First-principles data

tetragonal LiNaCs₂S₂ (space group P-4m2, No. 115); vdW-DF-cx; cell volume per atom: 27.6 Å³/atom
monoclinic Cd₂ZnRh₆Ba₃ (space group C2/m, No. 12); r2SCAN meta-GGA; near-Fermi-level density of states (DOS, window half-width ≈ 0.4 eV): 0.681 states/eV per atom; highest Γ-point phonon frequency of the simulation cell: 221.5 1/cm; energy of mixing ΔE_mix (reference states: BaRh₂Zn and BaRh₂Cd, both in space group R-3m): 5.797 meV per atom
tetragonal CuNi₂Nb (space group I4/mmm, No. 139); LAK; cell volume per atom: 13.0 Å³/atom
β′-MoO₃ (space group P2₁/c, No. 14); DFT (PBEsol) (remark: without LO-TO splitting); highest optical phonon frequency at Γ: 1017 1/cm [expt.: MoO3 (Pnma): highest zone-centre phonon = 996 cm⁻¹ (298 K, b_u Mo-O stretch, infrared)]
orthorhombic H₂HgNCl (space group Pmma, No. 51), uniaxially strained by +1% along [010]; MACE-MPA-0+D3(BJ) (machine-learned potential); E_strained − E_unstrained: 0.120 meV per atom; uniaxial stress (tension positive): 0.246 GPa
tetragonal BeTe (space group P4₂/mnm, No. 136), uniaxially strained by -2% along [110]; r2SCAN+D4 (remark: without LO-TO splitting); highest optical phonon frequency at Γ: 512 1/cm [expt.: BeTe (F-43m): highest zone-centre phonon = 461 cm⁻¹ (film, Raman scattering)]
rhombohedral Hg₇S₃SeTe₃ (space group R3m, No. 160); DFT (PBEsol); minimum optical phonon frequency ω_min at the Γ point (imaginary modes negative): 12.45 1/cm
orthorhombic PdSi, uniaxially strained by -1.2% along [001]; HSE06 hybrid DFT (remark: without LO-TO splitting); highest optical phonon frequency at Γ: 390 1/cm
Ag2In2SSe3 (space group C2); HISS; average electron effective mass: 0.14 mₑ
orthorhombic Pb₃O₄ (space group Pbam, No. 55); r2SCAN meta-GGA; calculated direct band gap: 1.904 eV
tetragonal Nb₂V (space group I4/mmm, No. 139), with the lattice vectors of VW₂; HISS; near-Fermi-level density of states (DOS, window half-width ≈ 0.2 eV): 1.122 states/eV per atom; mean Fermi speed: 5.161 10⁵ m/s
tetragonal BaSe₂S (space group P-42₁m, No. 113); PBEsol+D3; incompressibility: 38 GPa
hexagonal ZnO (space group P6₃mc, No. 186); HSE06 hybrid DFT (remark: without LO-TO splitting); highest optical phonon frequency at Γ: 579 1/cm
Fe2Pd (space group Fd-3m); HSE06 hybrid DFT; magnetic moment: 2.06 Bohr magnetons per atom
orthorhombic AlBN₂ (space group Pmc2₁, No. 26), (100) biaxial strain, ε = -1.2%; PET-OMat-S (machine-learned potential); E_strained − E_unstrained: 4.757 meV per atom; average of the two in-plane principal stresses (tension taken as positive): -7.811 GPa
rhombohedral SnCdS₃ (space group R-3, No. 148); rVV10; ΔE_f: -0.55 eV per atom
cubic GaNi₂V (space group Fm-3m, No. 225); HSE06 hybrid DFT; minimum optical phonon frequency ω_min at the Γ point (imaginary modes negative): 153.0 1/cm
tetragonal GeMoO₄ (space group I4₁md, No. 109); MACE-MPA-0 (machine-learned potential); elastic stiffness constant C44: 75.52 GPa; highest Γ-point phonon frequency of the simulation cell: 672.0 1/cm; Poisson's ratio (Hill): 0.318; longitudinal sound velocity v_l (polycrystalline): 7.308 km/s; shear sound speed (polycrystalline): 3.778 km/s; Debye temperature from elastic wave velocities: 564.8 K
monoclinic ThBaRb₂Te₄ (space group P2/m, No. 10); DFT (PBEsol); cell volume per atom: 41.4 Å³/atom
trigonal InMgRbBr₆ (space group P312, No. 149), with the lattice vectors of RbCdInBr₆; optPBE-vdW; calculated VBM–CBM gap: 2.40 eV
CsPbInCl6 (space group P312); HSE06 hybrid DFT; calculated direct band gap: 4.820 eV
tetragonal RuNb₂Ti₂ (space group I4/mmm, No. 139); r2SCAN meta-GGA; minimum optical phonon frequency ω_min at the Γ point (imaginary modes negative): 92.97 1/cm
LaPtAuIn (space group R3m); HSE06 hybrid DFT; calculated VBM–CBM gap: 0.00 eV
trigonal GePb₂Te₃ (space group P-3m1, No. 164), P = 2 GPa; DFT (PBEsol); minimum optical phonon frequency ω_min at the Γ point (imaginary modes negative): 48.54 1/cm
BaSr2Te3 (space group P-3m1); PET-OMAD-S (machine-learned potential); cell volume per atom: 37.9 Å³/atom
rhombohedral Cu₄SrSb₂ (space group R-3m, No. 166), with the lattice vectors of SrCu₄As₂; DFT (PBEsol) (remark: without LO-TO splitting); highest optical phonon frequency at Γ: 250 1/cm
hexagonal Zr₂HfB₆ (space group P6/mmm, No. 191); MACE-MPA-0 (machine-learned potential); shear modulus (VRH average): 221.2 GPa; Hill Young's modulus E_H: 514.6 GPa; elastic stiffness constant C11: 553.5 GPa; elastic stiffness constant C12: 80.20 GPa; elastic stiffness constant C13: 147.7 GPa; elastic stiffness constant C33: 434.4 GPa
tetragonal PbSn₄Se₅ (space group I4/m, No. 87); DFT-LDA (remark: without LO-TO splitting); highest optical phonon frequency at Γ: 133 1/cm
tetragonal AgRh₂Ti₃ (space group P4/mmm, No. 123); HSE06 hybrid DFT (remark: doubtful); near-Fermi-level density of states (DOS, window half-width ≈ 0.2 eV): 0.461 states/eV per atom
tetragonal NbFr₂SeI₅ (space group I4mm, No. 107); r2SCAN meta-GGA (remark: doubtful); static ε_r: 8.1
orthorhombic Cd₃STe₂ (space group Cmc2₁, No. 36); PET-OMAD-S (machine-learned potential); ΔE_f: -0.45 eV per atom
monoclinic Ag₂Au₂Ca₂Si₃Ge (space group C2, No. 5); PET-MAD-S 1.6 (machine-learned potential); shear sound speed (polycrystalline): 2.290 km/s; Debye temperature from elastic wave velocities: 284.3 K